DFT results

At the DFT (PBEsol) level, La2NiTi3O10 (I-4m2) (+3% biaxial strain in the (110) plane) shows a DOS near E_F (about ±0.4 eV) of 0.191 states/eV per atom, an energy difference ΔE with respect to the unstrained lattice of 16.31 meV per atom and an average of the two in-plane principal stresses (tension taken as positive) of 7.617 GPa. According to HSE06 hybrid DFT, a sheet of CdCl2 has a computed direct band gap of 5.260 eV. At the r2SCAN+D3(BJ) level, Sb4Se3Te3 (P-1, no. 2) (+2% biaxial strain parallel to (001)) shows a cell parameter a of 4.239 Å, a b lattice parameter of 7.267 Å, a cell parameter along the c axis of 10.11 Å, a D_calc of 6.034 g/cm3, a mean nearest-neighbour (NN) spacing of 2.889 Å and a minimum first-shell distance around Se of 2.778 Å. According to PET-OMat-S (machine-learned potential), AlGaInP3 (P3m1, no. 156) has a V/N of 23 Å³ per atom. According to DFT (PBE), open-framework silicon (Si24) has a D_calc of 2.122 g/cm3, a mean nearest-neighbour (NN) spacing of 2.353 Å, a cell parameter a of 3.851 Å, a b lattice parameter of 10.75 Å, a cell parameter along the c axis of 12.75 Å and a d_min(Si–any atom) of 2.348 Å. Measurements on Si (Cmcm) find a density of 2.163 g/cm³ (Si24) and a = 3.815, b = 10.684, c = 12.628 Å (single crystal, 100 K, single-crystal X-ray diffraction, on the paper's own axes). At the DFT (PBE) level, WGeSiS6 (P2, no. 3) shows a D_calc of 2.668 g/cm3, a mean nearest-neighbour (NN) spacing of 2.182 Å, a cell parameter a of 6.249 Å, a b lattice parameter of 7.356 Å, a cell parameter along the c axis of 7.001 Å and an interaxial angle β in the conventional cell of 112.7 degrees. According to r2SCAN meta-GGA, PbHg2SeTe2 (Imm2) has a computed bandgap energy of 0.6 eV. According to DFT (PBEsol), AlIn2As3 (Imm2, no. 44) (in the In2GaAs3 lattice) has a mean nearest-neighbour (NN) spacing of 2.517 Å and a mean bond length between the Al site and its 4 nearest neighbours of 2.473 Å. At the DFT (PBE) level, EuCo2Al9 (P6/mmm) (+4.5% uniaxial strain along [1-100], other dimensions held) shows a mean nearest-neighbour (NN) spacing of 2.539 Å, a minimum first-shell distance around Eu of 3.521 Å and a distance from europium to the furthest atom in its first coordination sphere of 4.072 Å. According to optB88-vdW, InCuCs2Br6 (P4/mmm, no. 123) has a formation energy of -1.6 eV atom⁻¹. At the DFT (PBE) level, Mo5WN6 (C2/m, no. 12) ([100], [001] shear strain component = +2.25%) shows a mean nearest-neighbour (NN) spacing of 2.158 Å, a minimum first-shell distance around Mo of 2.150 Å and a distance from molybdenum to the furthest atom in its first coordination sphere of 2.213 Å. According to DFT-LDA, a sheet of GaTe (on the lattice of GaSe) has an E_vac − E_VBM of 4.4 eV. According to r2SCAN meta-GGA, ZrHf3O8 (Cmmm, no. 65) (under an applied pressure of 15 GPa) has a V/N of 10 Å³ per atom. At the rev-vdW-DF2 level, ScBN2 (R32) shows a V/N of 11 Å³ per atom. According to DFT (PBE), chalcopyrite copper indium diselenide (I-42d, no. 122) has a formation energy of -0.4 eV atom⁻¹. As measured, it has a formation enthalpy of -200 kJ/mol. According to DFT (PBEsol), LuGdO3 (P3m1, no. 156) (in the GdScO3 lattice) has a magnetization M of 1.4 Bohr magnetons per atom.